In5Mg7 in C2/m by DFT-r2SCAN -> E_form -0.09 eV atom⁻¹
In3CuP2S2 in P-4m2 by DFT-r2SCAN -> aa component of the lattice thermal conductivity tensor at room temperature (BTE with r2SCAN force constants) 8.78 W/m-K, lattice contribution to the thermal conductivity along b at room temperature (Boltzmann transport, r2SCAN meta-GGA) 8.78 W/m-K, c-axis κ_lat at room temperature from first-principles Boltzmann transport (r²SCAN) 6.64 W/m-K, phonon MFP at 50% of cumulative κL at room temperature from the Boltzmann transport equation with r2SCAN 150.6 nm, average lattice thermal conductivity κL at room temperature without isotope scattering (Boltzmann transport equation, r2SCAN) 8.09 W/m-K, four-phonon (4ph) share of scattering among the phonons responsible for heat transport at room temperature from the Peierls–Boltzmann equation in r2SCAN 18.8 %
MoLa6O12 in R-3 by r²SCAN+rVV10 -> shear modulus G 54 GPa, Young's modulus 144 GPa
delta′-NbN in P63/mmc by DFT-r2SCAN -> r2SCAN square-wire resistivity ρ (w = 8 nm, T = 300 K, any SOC correction included) 31.4 micro-ohm cm, Drude scattering time τ at room temperature 28.5 fs, electrical resistivity due to phonon scattering at 77 K in the Ziman approximation, using r2SCAN with any correction for spin-orbit interaction 1.26 micro-ohm cm, intraband plasma energy at the r2SCAN level 3.10 eV, relative increase in electron-phonon resistivity with temperature at room temperature in r²SCAN (spin-orbit correction included, if any) 0.457 % per K, r2SCAN electrical resistivity anisotropy ratio (max/min, including any SOC correction) 1.27 [experimental value: NbN (Fm-3m): plasma energy = 7.17 eV (film, 295 K, Drude-Lorentz fit to published optical spectra)]
LiLuTeS in R3m by DFT-r2SCAN -> net magnetization 0.00 μ_B/atom
Ga4CdAs4Se in R3m by DFT-r2SCAN -> aa component of the lattice thermal conductivity tensor at room temperature (BTE with r2SCAN force constants) 14.52 W/m-K, lattice contribution to the thermal conductivity along b at room temperature (Boltzmann transport, r2SCAN meta-GGA) 14.52 W/m-K, c-axis κ_lat at room temperature from first-principles Boltzmann transport (r²SCAN) 5.89 W/m-K, phonon MFP at 50% of cumulative κL at room temperature from the Boltzmann transport equation with r2SCAN 58.3 nm, average lattice thermal conductivity κL at room temperature without isotope scattering (Boltzmann transport equation, r2SCAN) 11.89 W/m-K, four-phonon (4ph) share of scattering among the phonons responsible for heat transport at room temperature from the Peierls–Boltzmann equation in r2SCAN 13.2 %
aluminium arsenide (AlAs) by DFT-HSE06 -> theoretical energy gap 2.10 eV [experimental value: band gap = 2.15 eV (zinc blende, 300 K, indirect)]
La2Te in R-3m by DFT-PBEsol -> net magnetization 0.00 μ_B/atom
beta-NaFeO2-type zinc germanium dinitride by r²SCAN+rVV10 -> ρ_calc 6.12 g/cm³, ΔE vs. competing phases -235 meV/atom, E_coh 4.23 eV atom⁻¹
dirubidium trisulfide (Rb2S3) in Cmc21 by DFT-HSE06 -> theoretical energy gap 2.39 eV
TiLi4S4 in I-42m by DFT-r2SCAN -> mean atomic volume 20.5 Å^3/atom
YIr3 in R-3m, (0001) surface by DFT-r2SCAN -> specific surface energy 2.18 J m-2